1T-TiS2, point defect Hf_Ti, 1 in 9 / HSE06+D3(BJ) / calculated max. energy gap near EF 0.724 eV / calculated occupied-unoccupied gap 0.724 eV [experiment: undoped TiS2 (1T, P-3m1): band gap 0.17 eV]
CdSnO3 (Pnma), Ta substituting for Sn, 25% Ta / TASK / calculated max. energy gap near EF 2.777 eV / calculated occupied-unoccupied gap 0.000 eV [experiment: undoped CdSnO3 (Pnma): band gap 3.0 eV (powder)]
Pb2SeTe (P2/m) / TPSS (remark: doubtful: the cells may differ in a second way, such as a distortion that only some of them made, so their differences needn't come from the stated change) / calculated max. energy gap near EF 0.512 eV [experiment: PbSe0.5Te0.5 (alloy, Fm-3m): band gap 0.3 eV (300 K, optical gap)]
cubic BAs, Zn substituting for B, 1 in 16 / HSE06 / calculated max. energy gap near EF 1.575 eV / calculated occupied-unoccupied gap 0.000 eV [experiment: undoped BAs (F-43m): band gap 1.8 eV (approximate value)]
Zn2SeTe (P3m1), point defect V_Zn^{0} (site 4 of 8), 48-atom cell / HSE06 (remark: doubtful: a hybrid seldom loses a moment, so this one has probably kept a false state from its start) / calculated max. energy gap near EF 1.774 eV / calculated occupied-unoccupied gap 0.000 eV / cell spin magnetic moment 0.001 Bohr magnetons / maximum spin magnetic moment on a single atom 0.057 Bohr magnetons [experiment: undoped ZnSe0.5Te0.5 (alloy, F-43m): band gap 2.3 eV]
In2Ga2AlN5 (I-4m2), neutral Ga-on-In antisite, 50-atom cell / RS-DDH / calculated max. energy gap near EF 2.099 eV / calculated occupied-unoccupied gap 2.099 eV
SrCaS2O8 (P-3m1), F substituting for O (1-fold site), 1 in 24 / HSE06 (remark: doubtful) / calculated max. energy gap near EF 2.859 eV
Pb5SSe2Te2 (C2/m), neutral Cu interstitial, 30-atom cell / SG4 / calculated max. energy gap near EF 0.469 eV / calculated occupied-unoccupied gap 0.000 eV
CdZn5O6 (P31m), point defect Cd_Zn^{0} (site 2 of 2), 36-atom cell / TASK / calculated max. energy gap near EF 1.640 eV / calculated occupied-unoccupied gap 1.640 eV
AgPd2AuO4 (P2/m), neutral O vacancy (4-fold site), 24-atom cell / HSE06 / calculated max. energy gap near EF 0.566 eV / calculated occupied-unoccupied gap 0.167 eV
Cd2HgS3 (Cm) / PBEsol / calculated max. energy gap near EF 0.514 eV / calculated occupied-unoccupied gap 0.514 eV
AgAsO3 (R-3), point defect Li_Ag, 1 in 8 / HSE06 / calculated max. energy gap near EF 2.447 eV / calculated occupied-unoccupied gap 2.447 eV